{"compound": "WMoO6", "space_group": "P21/m", "method": "rev-vdW-DF2", "formation enthalpy [eV per atom]": -2.1}
{"compound": "Mg3ZnO4", "space_group": "Pmm2, no. 25", "system": "-1.5% biaxial strain parallel to (010)", "method": "DFT-PBEsol", "remark": "without LO-TO splitting", "highest phonon wavenumber at q = 0 (without LO–TO splitting) [cm^-1]": 572}
{"compound": "PdNi", "space_group": "P-6m2", "method": "DFT (LDA)", "formation enthalpy [eV per atom]": 0.1}
{"compound": "BaHfAl4", "space_group": "F-43m, no. 216", "system": "+1% biaxial strain parallel to (111)", "method": "DFT-PBEsol", "electronic DOS in a window of about ±0.2 eV centered on the Fermi energy [states/eV per atom]": 0.732}
{"compound": "LiRuN", "space_group": "P63mc, no. 186", "method": "TPSS", "elastic modulus C33 [GPa]": 85.86, "elastic modulus C44 [GPa]": 21.11, "Poisson's ratio (Hill)": 0.363, "longitudinal sound velocity v_l (polycrystalline) [km s⁻¹]": 5.181, "polycrystalline transverse sound velocity [km s⁻¹]": 2.404, "Debye temperature from elastic constants [K]": 345.6}
{"compound": "PdNiP", "space_group": "P-62m, no. 189", "method": "DFT-PBEsol", "volume [Å³ per atom]": 12}
{"compound": "gallium monoarsenide (GaAs)", "space_group": "P63mc, no. 186", "system": "same cell size and shape as InAs", "measured": "unstrained GaAs (F-43m): shear modulus = 48.7 GPa, Young's modulus = 117 GPa", "method": "PET-OMAD-S (machine-learned potential)", "G_VRH [GPa]": 27.77, "Hill-averaged Young's modulus [GPa]": 57.10, "elastic modulus C11 [GPa]": 58.63, "elastic modulus C12 [GPa]": 3.57, "elastic modulus C13 [GPa]": -1.60, "elastic modulus C33 [GPa]": 63.41}
{"compound": "Rb2CaH4", "space_group": "I4/mmm", "system": "-1% biaxial strain in the (110) plane", "method": "DFT-r2SCAN", "remark": "without LO-TO splitting", "highest phonon wavenumber at q = 0 (without LO–TO splitting) [cm^-1]": 1186}
{"compound": "KC", "space_group": "I41/acd", "method": "PET-OMAD-S (machine-learned potential)", "bulk modulus B [GPa]": 20}
{"compound": "FeSi-type ruthenium monosilicide", "method": "DFT (LDA)", "lowest zone-center optical phonon frequency (negative if imaginary) [cm^-1]": 164.0}
{"compound": "GaAl3Se4", "space_group": "I-42m", "method": "DFT-HSE06", "calculated band gap [eV]": 0.0}
{"compound": "MgCu3O4", "space_group": "P3m1, no. 156", "method": "DFT-r2SCAN", "volume [Å³ per atom]": 11}
{"compound": "Ru4GeSi3", "space_group": "R3, no. 146", "system": "same cell size and shape as Co4GeSi3", "method": "DFT-PBE", "remark": "doubtful: the gap is so narrow that the bands may be crossed or inverted", "calculated lowest direct bandgap [eV]": 0.252}
{"compound": "CrFe3O6", "space_group": "R3", "method": "rigid-ion Morse (force field)", "lowest zone-center optical phonon frequency (negative if imaginary) [cm^-1]": 218.0}
{"compound": "WMoN2", "space_group": "P-3m1, no. 164", "method": "WC", "electronic DOS in a window of about ±0.2 eV centered on the Fermi energy [states/eV per atom]": 0.431, "average v_F [10⁵ m/s]": 7.453}
{"compound": "GeSb2Se4", "space_group": "R-3m, no. 166", "system": "-1.5% biaxial strain parallel to (0001)", "method": "DFT-PBEsol", "volume [Å³ per atom]": 23}
{"compound": "cubic lead titanium oxide", "measured": "PbTiO3 (tetragonal, P4mm): highest zone-centre phonon = 794 cm⁻¹ (single crystal, A1(LO3) mode, Raman)", "method": "LAK", "remark": "without LO-TO splitting", "highest phonon wavenumber at q = 0 (without LO–TO splitting) [cm^-1]": 491}
{"compound": "WSTe", "system": "two-dimensional (2D) nanosheet", "method": "DFT-PBEsol", "remark": "doubtful", "conduction band minimum below the vacuum level [eV]": 3.1}
{"compound": "YCo5", "space_group": "P6/mmm, no. 191", "method": "DFT-PBEsol", "formation enthalpy [eV per atom]": -0.1}
{"compound": "CdCuPb2O4", "space_group": "I4mm, no. 107", "method": "r²SCAN+rVV10", "volume [Å³ per atom]": 17}
{"compound": "In3GaAsP3", "space_group": "Pmm2, no. 25", "method": "DFT-PBEsol", "formation enthalpy [eV per atom]": -0.2}
{"compound": "TaNbO4", "space_group": "Cmmm, no. 65", "method": "SevenNet-0 (machine-learned potential)", "bulk modulus B [GPa]": 215}
{"compound": "MgGaAlO4", "space_group": "Imma, no. 74", "system": "[100] axis strained uniaxially by -2.4%", "method": "PBE0@PBE", "calculated band gap [eV]": 6.6}
{"compound": "iron monosilicide (FeSi)", "space_group": "F-43m, no. 216", "method": "DFT-r2SCAN", "remark": "doubtful", "relative total energy (P213 phase taken as zero) [meV/atom]": 1164}
{"compound": "GdAuIn", "space_group": "P-62m", "measured": "a = 7.693 Å (Fe2P type, X-ray powder diffraction)", "method": "DFT-PBE", "lattice parameter a [Å]": 7.780, "cell length c [Å]": 4.092, "crystallographic density D_x [g/cm³]": 10.89, "mean nearest-neighbor separation [Å]": 2.966, "shortest Au–neighbor distance in the first coordination shell [Å]": 2.864, "d_max from Au to its first coordination shell [Å]": 3.166}
{"compound": "InGaAl2N4", "space_group": "P-42m, no. 111", "method": "MACE-MPA-0 (machine-learned potential)", "volume [Å³ per atom]": 12}
{"compound": "Sr3SnTi2O9", "space_group": "P-3m1, no. 164", "method": "DFT (LDA)", "effective mass of electrons [m0]": 1.12}
{"compound": "HgZnS2", "space_group": "P3m1", "method": "PBE0@PBE", "calculated lowest direct bandgap [eV]": 1.911}
{"compound": "LaPbAlZrO6", "space_group": "F-43m", "method": "MACE-MPA-0 (machine-learned potential)", "volume [Å³ per atom]": 13}
{"compound": "SrCd3O4", "space_group": "Pm-3m, no. 221", "system": "same cell size and shape as SrEu3O4", "method": "DFT-PBE", "mean nearest-neighbor separation [Å]": 2.549, "avg. NN distance at the Cd site (6 neighbors) [Å]": 2.549}
{"compound": "FeF2", "space_group": "P42/mnm", "measured": "density = 4.28 g/cm³ (rutile), a = 4.696, c = 3.308 Å (experiment column)", "method": "DFT-PBEsol", "crystallographic density D_x [g/cm³]": 4.389, "mean nearest-neighbor separation [Å]": 2.023, "lattice parameter a [Å]": 5.034, "cell length c [Å]": 2.802, "avg. NN distance at the Fe site (6 neighbors) [Å]": 2.061}
{"compound": "In5N4As", "space_group": "Imm2, no. 44", "method": "DFT-PBE", "volume [Å³ per atom]": 18}